Simulation summary

Crystal, Symmetry, Case, experiment, Method, Remark, Result
fluorite-type cobalt disilicide, -, -, plasma energy 5.8 eV (optical), DFT (LDA), -, "mean density of states in a window of roughly ±0.2 eV centred on E_F 0.335 states/eV per atom; average v_F 7.649 10⁵ m/s; Drude ħω_p (rms average over x, y and z) 6.563 eV; direction-averaged ρλ 9.105 10⁻¹⁶ Ω m²"
TaNbMn, Imma, at the lattice parameters of TaVMn, -, DFT-r2SCAN, without LO-TO splitting, highest-frequency Γ mode without LO–TO splitting 444 cm⁻¹
Ti2Pt2SnSi, R3m, -, -, PET-OMat-S (machine-learned potential), -, lowest Γ-point phonon frequency excluding acoustic modes (imaginary reported as negative) 80.37 cm⁻¹
LaMoN3, Pmc2_1, [010] axis strained uniaxially by -0.8%, -, DFT-HSE06, -, calculated band gap 1.43 eV
Sc2InAlN4, P2/m, -, -, SG4, -, mean atomic volume 10.9 A^3/atom
SnGeSi8C2, Cm, -, -, DFT-PBEsol, -, formation energy from the elements 0.38 eV per atom
La2YNi2, Cmmm, -, -, DFT-HSE06, -, calculated band gap 0.00 eV
ZnSeF, C2, -, -, DFT-r2SCAN, -, lowest Γ-point phonon frequency excluding acoustic modes (imaginary reported as negative) 66.45 cm⁻¹
Cu3BiTe4, C2/m, -, -, DFT-r2SCAN, -, mean distance d_avg of the 6 nearest atoms from the Cu site 2.905 Å
RuNiSi2, Cm, -, -, MVS, -, mean density of states in a window of roughly ±0.2 eV centred on E_F 0.295 states/eV per atom; average v_F 3.290 10⁵ m/s
Ti4Ir, I4/m, -, -, r2SCAN+rVV10, -, formation energy from the elements -0.47 eV per atom
CsKIn2Cl6, R3, -, -, DFT-r2SCAN, -, ε(0) 11.1
TaTe4 (tantalum tetratelluride), P4/mcc, -, TaTe4 (P4cc): volume 28.89 Å³/atom (diffraction), optB88-vdW, -, mean atomic volume 31.1 A^3/atom
Cs2PoCl6, Fm-3m, -, -, DFT-PBEsol, -, m_h* (harmonic average over directions) 2.227 mₑ; Voigt–Reuss–Hill shear modulus 5.84 GPa; E_Hill 14.77 GPa; single-crystal elastic constant C11 16.81 GPa; single-crystal elastic constant C12 7.30 GPa; single-crystal elastic constant C44 6.70 GPa
Ca4BiTe2Cl, I4/mmm, -, -, LDA (VWN), doubtful, electron effective mass 0.38 mₑ
Sr4PN3, Cm, -, -, PET-OMAD-S (machine-learned potential), -, formation energy from the elements -0.69 eV per atom
In2AlGaTe4, C2, -, -, PET-MAD-S 1.6 (machine-learned potential), doubtful: it relaxed to a cell whose proportions differ from the given one's by over 8%, formation energy from the elements -0.38 eV per atom
Sr3CaAu, Pm-3m, -, -, DFT-r2SCAN, -, "mean density of states in a window of roughly ±0.2 eV centred on E_F 0.833 states/eV per atom; Drude ħω_p (rms average over x, y and z) 3.163 eV; direction-averaged ρλ 24.61 10⁻¹⁶ Ω m²"
SrCa2Cd3Se6, C2, -, -, PET-OMat-S+D3(BJ) (machine-learned potential), -, Voigt–Reuss–Hill shear modulus 27.26 GPa; E_Hill 70.38 GPa; maximum zone-centre phonon frequency ω_max of the modelled cell 214.6 cm⁻¹; Voigt-Reuss-Hill Poisson ratio ν_VRH 0.291; longitudinal sound velocity v_l (polycrystalline) 4.120 km/s; transverse wave speed c_T in a polycrystalline solid 2.237 km/s
cubic double perovskite barium zinc tungstate, -, -, -, DFT-PBEsol, doubtful, m_h* (harmonic average over directions) 0.819 mₑ
Mg3BN3 (magnesium boron nitride), P4/mmm, -, Mg3BN3 (P63/mmc): volume 12.46 Å³/atom (diffraction), MACE-MPA-0 (machine-learned potential), -, mean atomic volume 10.9 A^3/atom
Sc2CuAgSn2S6, Cm, "+2% uniaxial strain along [100], other dimensions held", -, DFT-PBEsol, -, lowest Γ-point phonon frequency excluding acoustic modes (imaginary reported as negative) 31.19 cm⁻¹
Ca2N2F, C2/c, biaxially strained by -1% in the (001) plane, -, DFT-r2SCAN, -, distance from N to its farthest first-shell neighbor 1.326 Å; out-of-plane strain normal to (001) 0.600 %
MgMn2HgTe4, Pm, -, -, DFT-HSE06, not the ground state, magnetic moment per atom 1.25 Bohr magnetons per atom